Calculated properties

Q: What does DD-r2SCANH with spin-orbit coupling give for La(CN2)Cl (space group Pnma)?
A: The smallest vertical gap relative to the band gap Eg, both from DD-r2SCANH is 0.36 eV.

Q: What does rev-vdW-DF2 give for CuGeO3 (space group Cc)?
A: The volume per atom is 11.2 Å3/atom.
As measured, CuGeO3 (Pmma) has a volume of 11.98 Å³/atom (diffraction).

Q: What does r²SCAN give for Rh5Pt3Ge4 (space group Pm)?
A: The net magnetic moment μ is 0.00 Bohr magnetons per atom.

Q: What does r²SCAN give for NaCu3Te2 (space group R-3m)?
A: The calculated density is 6.29 g/cm^3, the E_hull (compound itself excluded from the hull) is 59 meV atom⁻¹ and the E_coh is 3.17 eV per atom.